[PET-OMat-S (machine-learned potential)] Ti2TaNi2Al11 [P4mm, no. 99], biaxial ε∥ = +2%, (100) plane: V/N = 15.4 A^3/atom
[PBE] TaVMoSi6 [P2, no. 3], biaxial ε∥ = -2.4%, (001) plane: DOS within ~0.2 eV of EF = 0.349 states/eV per atom, energy difference ΔE with respect to the unstrained lattice = 23.34 meV/atom, mean in-plane stress (negative in compression) = -11.80 GPa
[PBE] rock-salt InN [Fm-3m] (remark: doubtful: the gap is so narrow that the bands may be crossed or inverted): calculated min. direct gap = 0.928 eV [lab value: InN (P63mc): band gap = 0.7 eV (photoluminescence)]
[MACE-MPA-0 (machine-learned potential)] zirconium nitride [P63/mmc, no. 194]: ΔHf = -1.69 eV atom⁻¹ [lab value: ZrN (B1, Fm-3m): formation enthalpy = -365.5 kJ/mol]